First-principles data

According to HSE06@PBE, In<sub>3</sub>AlGa<sub>2</sub>N<sub>6</sub> in P31m, no. 157 has a calculated smallest direct gap of 1.468 eV.
At the HSE06@PBE level, a GaAl<sub>2</sub>P<sub>3</sub>(0 1 0) slab in Imm2, no. 44 (11.6 Å film) shows a calculated smallest direct gap of 2.519 eV.
According to DFT (PBEsol), an AgAsO<sub>2</sub>(0 0 1) slab in C2, no. 5 (6.3 Å film) has a calculated smallest direct gap of 2.286 eV.
At the revPBE+D3(BJ) level, an In<sub>4</sub>GaAs<sub>2</sub>Sb<sub>3</sub>(11-20) slab in R3m, no. 160 (4.5 Å film) shows a calculated smallest direct gap of 1.500 eV.
According to optB88-vdW, an orthorhombic zinc germanium dinitride(1 0 0) slab in Pna2<sub>1</sub>, no. 33 (5.5 Å film) has a calculated smallest direct gap of 1.534 eV. When bulk ZnGeN2 (Pna21) is measured, the band gap is 3.2 eV (powder, diffuse reflectance at room temperature).
According to DFT (r2SCAN), the (110) surface of Ba2S3 in I41md (8.3 Å film) has a calculated smallest direct gap of 2.466 eV.
At the DFT-LDA level, Ge₄SSeTe₂ in P2₁/m shows a calculated smallest direct gap of 0.502 eV.
According to PBE0@PBE, a rutile tin(IV) oxide(0 0 1) slab in P4<sub>2</sub>/mnm, no. 136 (8.0 Å film) has a calculated smallest direct gap of 2.895 eV. In experiments on bulk SnO2 (P42/mnm), the band gap is 3.5 eV (approximate).
According to DFT-LDA, a GaAlNAs(11-20) slab in P3m1, no. 156 (5.3 Å film) has a calculated smallest direct gap of 1.124 eV.
According to HSE06@PBE, a wurtzite magnesium telluride(10-10) slab (11.9 Å film) has a calculated smallest direct gap of 3.243 eV. In the lab, bulk MgTe (β, wurtzite, P63mc) shows a band gap of 3.49 eV (direct).
According to HSEsol, the (11-20) surface of wurtzite InN in P63mc (5.4 Å film) has a calculated smallest direct gap of 1.163 eV. In experiments on bulk InN (wurtzite, P63mc), the band gap is 0.7 eV (298 K, approximate).
At the DFT (r2SCAN) level, the (10-10) surface of wurtzite InP in P63mc (10.7 Å film) shows a calculated smallest direct gap of 1.376 eV. In the lab, InP (P63mc) shows a band gap of 1.42 eV (nanostructure, 300 K, photoluminescence).
At the DFT (PBE) level, a rock salt aluminium nitride(0 0 1) slab (8.1 Å film) shows a calculated smallest direct gap of 3.250 eV. Experimentally, AlN (F-43m) has a smallest direct gap of 5.93 eV (film, spectroscopic ellipsometry).
According to HSE06@PBE, GeSiO<sub>4</sub> in C2/m, no. 12 has a calculated smallest direct gap of 6.339 eV.
According to HSE06@PBE, a SrSnMoO<sub>6</sub>(11-20) slab in P312, no. 149 (5.3 Å film) has a calculated smallest direct gap of 3.471 eV.
According to HSE06@PBE, an atomically thin sheet of BN (boron nitride) in P-6m2, no. 187 (3 layers) has a calculated smallest direct gap of 5.986 eV. When BN (hexagonal layered, P63/mmc) is measured, the smallest direct gap is 6.36 eV (film, 300 K, photocurrent excitation spectroscopy).
At the PBE0@PBE level, an atomically thin sheet of 3R-tungsten(IV) sulfide in R3m, no. 160 (5 layers) shows a calculated smallest direct gap of 2.797 eV. In the lab, bulk WS2 (3R, R3m) shows a smallest direct gap of 2.06 eV (77 K, A exciton transition energy, exciton binding not added).
According to PBE+D3(BJ), an atomically thin sheet of InGaSe<sub>2</sub> in Pm, no. 6 (1 layer) has a calculated smallest direct gap of 1.860 eV.
According to HSE06@PBE, a Ga<sub>2</sub>AlPAs<sub>2</sub>(0 1 0) slab in Imm2, no. 44 (6.0 Å film) has a calculated smallest direct gap of 1.389 eV.
According to PBE+D3(BJ), the (010) surface of Ga3As2Sb in Imm2 (18.8 Å film) has a calculated smallest direct gap of 0.343 eV.
According to HSE06@PBE, a Ga<sub>5</sub>P<sub>2</sub>As<sub>3</sub>(1 0 0) slab in Imm2, no. 44 (3.9 Å film) has a calculated smallest direct gap of 2.325 eV. In the lab, bulk GaAs0.6P0.4 (alloy, F-43m) shows a band gap of 1.91 eV (300 K).
According to DFT (r2SCAN), a HgCd<sub>2</sub>S<sub>2</sub>Se(11-20) slab in P3m1, no. 156 (4.3 Å film) has a calculated smallest direct gap of 2.036 eV.
According to hybrid DFT (HSE06), Ru<sub>2</sub>GeSi in P2<sub>1</sub>, no. 4 (remark: doubtful: the step to a band edge, which was taken from another method's bands, may not hold here) has a calculated smallest direct gap of 0.675 eV. Measurements on RuSi0.5Ge0.5 (alloy, P213) find a band gap of 0.2 eV (electrical transport).
According to PBE+D3(BJ), an atomically thin sheet of In<sub>3</sub>Se<sub>2</sub>S in Cm, no. 8 (1 layer) has a calculated smallest direct gap of 1.818 eV.